In₅GaP₅As (No. 8), Te on the P site (TeP) (site 5 of 5), 1 in 15 by HSE06 -> calculated maximum gap around the Fermi energy 1.065 eV, calculated occupied-unoccupied gap 0.000 eV
CsLiHgSe₂ (No. 12) by r²SCAN -> calculated maximum gap around the Fermi energy 2.418 eV, calculated occupied-unoccupied gap 2.418 eV
Cd7S3Se2Te2 (Imm2), As substituting for Te, 1 in 4 by r2SCAN+D3(BJ)-ATM -> calculated maximum gap around the Fermi energy 0.422 eV, calculated occupied-unoccupied gap 0.000 eV
LiNbO3-type ZnGeO3 (R3c), Na substituting for Zn, 1 in 8 by r²SCAN (remark: doubtful: the moment doesn't fit the electron count, so bands are partly filled on this k-mesh) -> calculated maximum gap around the Fermi energy 2.452 eV, calculated occupied-unoccupied gap 0.000 eV
Pb₃Hf₂TiO₉ (No. 156) by HSE06 -> calculated maximum gap around the Fermi energy 3.986 eV, calculated occupied-unoccupied gap 3.986 eV
La₂YLuO₆ (No. 146), neutral O self-interstitial (Oᵢ), 30-atom cell by B3PW91 -> calculated maximum gap around the Fermi energy 5.980 eV, calculated occupied-unoccupied gap 5.980 eV
LuAl₃C₃ (No. 194) by HSE06 -> calculated maximum gap around the Fermi energy 0.704 eV, calculated occupied-unoccupied gap 0.704 eV
natrochalcite-type NaH₃Co₂Mo₂O₁₀, F on the O site (FO) (next to 1 Mo), 1 in 20 by HSE06 -> calculated maximum gap around the Fermi energy 2.501 eV, calculated occupied-unoccupied gap 2.501 eV, cell spin magnetic moment 11 Bohr magnetons, largest local magnetic moment (spin contribution) 2.689 Bohr magnetons
W₂Mo₂S₇Te (No. 6) by TASK -> calculated maximum gap around the Fermi energy 0.827 eV, calculated occupied-unoccupied gap 0.827 eV
Ga2GeS (I-42d), Si substituting for Ge, 1 in 8 by PBE0 -> calculated maximum gap around the Fermi energy 2.211 eV, calculated occupied-unoccupied gap 2.211 eV
Ta₂O₅ (No. 65), Ag on the Ta site (AgTa), 1 in 8 by HSE06 -> calculated maximum gap around the Fermi energy 1.781 eV, calculated occupied-unoccupied gap 0.090 eV; vs observed: undoped Ta2O5 (phase not stated): band gap = 3.9 eV
Zn8S5Se3 (R3m), neutral Zn vacancy (site 4 of 8), 48-atom cell by r²SCAN -> calculated maximum gap around the Fermi energy 1.993 eV, calculated occupied-unoccupied gap 0.000 eV
LiZrPtGa (No. 216) by OFR2 -> calculated maximum gap around the Fermi energy 1.502 eV, calculated occupied-unoccupied gap 1.502 eV
CuHgF₅ (No. 2), Br on the F site (BrF) (next to 2 Cu), 1 in 20 by LC-ωPBE (remark: doubtful) -> calculated maximum gap around the Fermi energy 6.874 eV, calculated occupied-unoccupied gap 6.874 eV
Ca₂CdAs₂ (No. 36), neutral Ca vacancy defect (VCa) (5-fold site), 30-atom cell by HSE06 -> calculated maximum gap around the Fermi energy 1.529 eV, calculated occupied-unoccupied gap 0.000 eV; vs observed: undoped Ca2CdAs2 (Cmc21): band gap = 1.0 eV (UV/vis absorption)
CdZn₅S₃Se₃ (No. 146) by ωB97X -> calculated maximum gap around the Fermi energy 7.034 eV, calculated occupied-unoccupied gap 7.034 eV
BiNbO₄ (No. 2) by RS-DDH -> calculated maximum gap around the Fermi energy 4.207 eV, calculated occupied-unoccupied gap 4.207 eV; vs observed: band gap = 3.36 eV (powder, diffuse reflectance)
Sr2OsO6 (P-3), neutral Sr vacancy, 27-atom cell by MS2 -> calculated maximum gap around the Fermi energy 1.165 eV, calculated occupied-unoccupied gap 1.165 eV
Sn₂PtSe₆ (No. 162), P on the Se site (PSe), 1 in 18 by B3LYP (remark: doubtful) -> calculated maximum gap around the Fermi energy 0.982 eV
ordered In₀.₂₅Al₀.₇₅N (No. 160), Cd on the Al site (CdAl) (site 1 of 3), 1 in 12 by MS-B86bl (remark: doubtful: the moment doesn't fit the electron count, so bands are partly filled on this k-mesh) -> calculated maximum gap around the Fermi energy 1.169 eV, calculated occupied-unoccupied gap 0.000 eV
HgZnC₄N₄Se₄ (No. 1), neutral Se self-interstitial (Seᵢ), 28-atom cell by DD-r2SCANH -> calculated maximum gap around the Fermi energy 4.254 eV, calculated occupied-unoccupied gap 4.254 eV
Eu₃B₂O₆ (No. 167) by HSE06 -> calculated maximum gap around the Fermi energy 2.442 eV, calculated occupied-unoccupied gap 2.442 eV, largest local magnetic moment (spin contribution) 6.835 Bohr magnetons
In₂Al₃As₄Sb (No. 119), S on the As site (SAs) (site 2 of 2), 1 in 12 by HSE06 -> calculated maximum gap around the Fermi energy 1.111 eV, calculated occupied-unoccupied gap 0.000 eV
YCuF₆ (No. 148), Cd on the Cu site (CdCu), 1 in 4 by HISS (remark: doubtful: it relaxed to a cell whose proportions differ from the given one's by over 8%) -> calculated maximum gap around the Fermi energy 4.752 eV, calculated occupied-unoccupied gap 0.000 eV, cell spin magnetic moment 7 Bohr magnetons, largest local magnetic moment (spin contribution) 1.414 Bohr magnetons